Simulation summary

r2SCAN meta-GGA predicts that Sr4NiCo2O9 (C2/m, No. 12) has an average volume per atom of 12.7 Å³/atom.

r2SCAN meta-GGA gives K3NiO2 (P42/mnm) an average volume per atom of 21.0 Å³/atom. Measurements on K3NiO2 (P41212) find a volume of 21.34 Å³/atom (diffraction).

r2SCAN meta-GGA predicts that Li2SrTiO4 (I-42m) has an average volume per atom of 12.0 Å³/atom.

r2SCAN meta-GGA gives La3FeGe5 (C2/m, No. 12) an average volume per atom of 23.4 Å³/atom.

r2SCAN meta-GGA gives NaPdGe (I-42m) an average volume per atom of 19.9 Å³/atom.

HSEsol predicts that Y4Ge2BrCl3 (P3m1, No. 156) has an average volume per atom of 27.5 Å³/atom.

r²SCAN+rVV10 gives K2CaZrSe4 (C2/c, No. 15) an average volume per atom of 27.5 Å³/atom.

r2SCAN meta-GGA predicts that VF3 (P4_2/mnm, No. 136) has an average volume per atom of 12.3 Å³/atom. Measurements on VF3 (R-3c) find a volume of 12.95 Å³/atom (diffraction).